Si5B2O13 in P1
functional: r2SCAN+rVV10
average volume per atom: 13.2 Å³/atom

Cs₃Na₂LiSb₂ in #194
functional: DFT (r2SCAN)
average volume per atom: 41.5 Å³/atom

ThIr₃B₂ in #191
functional: r2SCAN+rVV10
average volume per atom: 13.8 Å³/atom
measured: volume 13.84 Å³/atom (diffraction)

Cs₂Cd₃PbBi₄ in #115
functional: DFT (r2SCAN)
average volume per atom: 36.7 Å³/atom

Cs₂Pd₅Se₆ in #166
functional: DFT (r2SCAN)
average volume per atom: 24.4 Å³/atom

Si₄O₅(PO₄)₂ in #2
functional: DFT (r2SCAN)
average volume per atom: 13.7 Å³/atom

NaCa(CN₂)(N₃) in #10
functional: DFT (r2SCAN)
average volume per atom: 14.4 Å³/atom

cristobalite-type BPO4 in I-4
functional: DFT (r2SCAN)
average volume per atom: 10.5 Å³/atom
measured: volume 10.38 Å³/atom (diffraction)

Li₂CrO₃ in #71
functional: r2SCAN+U
average volume per atom: 8.1 Å³/atom

SrTc2Si2 in I4/mmm
functional: DFT (r2SCAN)
average volume per atom: 18.6 Å³/atom

CaAsN in #62
functional: DFT (r2SCAN)
average volume per atom: 17.1 Å³/atom

V₂TcRu in #225
functional: DFT (r2SCAN)
average volume per atom: 13.5 Å³/atom